First-principles data

crystal  space group  system  method  volume [Å3/atom]  expt.
Zr3AgAl3Si2  No. 189  -  DFT-LDA  17  -
SrAg2Sn3  P6/mmm  -  GGA-PBEsol  26  -
Ba2Pt3Ga  No. 25  -  BEEF-vdW  27  -
La4Mg3Ga  No. 166  -  HSE  30  -
ordered Ti2BiSb2.5As0.5  No. 38  biaxial ε∥ = +2.4%, (010) plane  HSEsol  21  -
Ag2ZnSnS4  I-42m  +0.5% biaxial strain in the (110) plane  PET-OMAD-S (machine-learned potential)  22  -
NaScBi2O6  No. 146  -  GGA-PBEsol  14  -
SnGeSi4  No. 44  pressurized to 0.5 GPa  GFN1-xTB (tight binding)  24  -
MgCu2Te2  No. 166  -  r²SCAN  22  -
Y6InAgZn4  No. 139  -  PET-MAD-S 1.6 (machine-learned potential)  24  -
RuIrGa2  No. 123  -  GGA-PBEsol  14  -
Sc3Cu2Zn  No. 123  +0.5% strain applied along the [110] axis  r²SCAN+D3(BJ)-ATM  17  -
HgBi2F8  No. 12  -  r²SCAN  16  -
NaCl-type BaTe  -  -  PET-OMAD-S+D3(BJ) (machine-learned potential)  40  volume = 42.62 Å³/atom (diffraction)
Hf2TiMnAl3  No. 183  +2% strain applied along the [11-20] axis  MACE-MPA-0 (machine-learned potential)  17  -
CsCl2  I4/mmm  -  r²SCAN+D4  38  -